Within r2SCAN+rVV10, Zr₄Co₂In₅ (space group P2/m, monoclinic) is found to have a bulk elastic modulus of 104 GPa. Within r2SCAN with independent particles and HSE06's gap, where absorption reaches 1 per μm, Hg₃GeO₄ (space group P1, triclinic) (gap: HSE06, wavelength: 589, thickness: 500) (remark: by direct transitions alone, 0.53 eV above the indirect gap) is found to have a photon energy at which the absorption coefficient reaches 1 μm⁻¹ of 3.70 eV. The (011) surface of KNbO3 (space group Amm2) was studied in r2SCAN+rVV10 (remark: may be polar), where its γ_surf equals 1.02 J/m². Co2FeSn (space group Pmn21) was studied in r2SCAN, where its ΔE_f equals 0.14 eV/atom. Within r2SCAN, the (101̄1) surface of RbDyO₂ (space group R3̄m, rhombohedral) is found to have a γ_surf of 0.81 J/m². Within HSE06, Ca₂ZnN₂ (space group I4/mmm, tetragonal) is found to have a calculated smallest direct band-gap energy E_g,dir of 1.97 eV. As measured, it has a smallest direct gap of 1.9 eV (crystalline Ca2ZnN2, powder). ZnAlAsSe (space group R3m) was studied in r2SCAN+rVV10, where its κ_L along a at 300 K (BTE, r2SCAN) equals 20.52 W/m-K, its phonon thermal conductivity along b at 300 K from r²SCAN Boltzmann transport calculations equals 20.52 W/m-K, its phonon thermal conductivity along the c axis at 300 K from r2SCAN Boltzmann transport calculations equals 16.62 W/m-K, its mean free path above which phonons carry half of the heat at 300 K (Boltzmann transport, r²SCAN) equals 91.2 nm, its isotope-pure κ_ph at T = 300 K, averaged over directions (BTE, r2SCAN) equals 20.15 W/m-K and its four-phonon scattering fraction for heat-carrying modes at 300 K from the Boltzmann transport equation with r2SCAN equals 12.4 %. Within r2SCAN, Sc₃SiSe₂ (space group C2/m, monoclinic) is found to have a mean atomic volume of 20.6 Å^3/atom. HfTe₅ (space group Cmcm, orthorhombic) was studied in r2SCAN, where its width of the photon-energy range with indefinite permittivity equals 0.00 eV, its CIELAB chroma equals 7, its L* equals 72, its CIE a* equals 1, its b* equals 7 and its fraction of incident solar radiation absorbed by a flat surface equals 52 %. Within r2SCAN+rVV10, HgIn4Te3 (space group P2/c) is found to have a net magnetization of 0.00 Bohr magnetons per atom. Within r2SCAN, the (310) surface of YNi4Ge2 (space group P42/mnm) (no spin) is found to have a γ_surf of 1.69 J/m². The (103) surface of defect chalcopyrite CdGa₂Se₄ (space group I4̄, tetragonal) was studied in r2SCAN, where its γ_surf equals 0.50 J/m².